Calculated properties

GaAlO3 in #161 by DFT (PBE) => εs 13
ZrHfO4 in R-3m by DFT (PBEsol) => εs 37; vs expt.: Hf0.5Zr0.5O2 (alloy, mixed orthorhombic/tetragonal): static permittivity 61 (298 K, 10 nm ALD film, oxygen-deficient (0.1 s ozone dose), 1 kHz, zero bias, small-signal capacitance)
BSb (boron antimonide) in #216 by r2SCAN meta-GGA => εs 11
GeTi3O8 in #115 by DFT (PBE) => εs 32
t-selenium, +2.4% biaxial strain in the (0001) plane by PBE+D3(BJ) (remark: doubtful) => εs 21; vs expt.: unstrained Se (hexagonal (grey, metallic), P3121): static permittivity 8.5 (at 3.3 cm wavelength)
zincite (zinc oxide) by DFT (PBE) (remark: doubtful) => εs 11; vs expt.: static permittivity 9 (wurtzite)
fluorite magnesium fluoride by DFT (PBE) => εs 11; vs expt.: MgF2 (P42/mnm): static permittivity 5.5
HfZr3O8 in P-42m, -2% biaxial strain in the (110) plane by DFT (PBEsol) (remark: doubtful) => εs 50
CaHF (calcium hydride fluoride) in #216 by DFT-LDA => εs 8
ordered Cd0.5Zn0.5S in #115 by DFT (PBE) => εs 10
TiSiC2 in #186, on the lattice of HfSiC2 by DFT (PBEsol) (remark: doubtful) => εs 21
low cristobalite (silica) by DFT (PBEsol) => εs 4; vs expt.: static permittivity 3.81 (cristobalite, ceramic, microwave frequency)
Li2SrSnS4 in I-42m, at 3 GPa by r2SCAN meta-GGA => εs 9
NaCl-type sodium hydride, -0.5% biaxial strain in the (001) plane by DFT (PBEsol) => εs 9
CsCl-type cesium bromide in #221, +2.4% biaxial strain in the (110) plane, other dimensions held by DFT (PBEsol) => εs 9; vs expt.: unstrained CsBr (CsCl type, Pm-3m): static permittivity 6.51
cubic barium zirconate, +0.8% biaxial strain in the (110) plane by DFT (PBE) => εs 76; vs expt.: unstrained BaZrO3 (cubic perovskite, Pm-3m): static permittivity 36 (ceramic, 300 K, dielectric spectroscopy)
YAgO2 in #194, +2.4% biaxial strain in the (0001) plane by DFT (PBE) => εs 12
Ag2WO4 (silver tungstate) in #227 by DFT (PBEsol) => εs 10
Sc2GaAl2N5 in R-3m, on the lattice of Sc2InAl2N5 by DFT (PBEsol) => εs 65
macedonite (lead titanate), -1% biaxial strain in the (001) plane by r2SCAN meta-GGA => εs 34; vs expt.: unstrained PbTiO3 (tetragonal perovskite, P4mm): static permittivity 200 (298 K)
Li2SeO4 (lithium selenate) in #63 by DFT (PBEsol) => εs 11
TiSiN2O in #9, on the lattice of GeSiN2O by DFT (PBE) => εs 9
HfAsI in #156, -2% biaxial strain in the (0001) plane by PBE+D3(BJ) => εs 21
ordered AlAs0.5Sb0.5 in #115 by DFT (PBE) (remark: doubtful) => εs 13
Cu2ScGaO4 in #164 by DFT (PBEsol) => εs 12
Sn2GeSiO8 in #65, -1% biaxial strain in the (010) plane by DFT (PBEsol) => εs 13
MgZn5Te6 in #25 by DFT (PBEsol) => εs 11
ZrSi2N4 in #160, on the lattice of GeSi2N4 by DFT (PBEsol) => εs 21
SrHfO3 (strontium hafnate) in #74, -1% uniaxial strain along [100] by DFT (PBEsol) => εs 30; vs expt.: unstrained SrHfO3 (Pnma): static permittivity 19 (approximate value)
4H-ZnS in P63mc, -4.5% biaxial strain in the (0001) plane by DFT (PBE) => εs 9; vs expt.: unstrained ZnS (phase not stated): static permittivity 8.7 (polycrystal, static (0 Hz))
NaNO2 in Imm2, +2% uniaxial strain along [010], other dimensions held by DFT (PBE) => εs 6; vs expt.: unstrained NaNO2 (Imm2): static permittivity 8
ordered Ge0.5Si0.5S2 in #115 by PBE+D3(BJ) => εs 9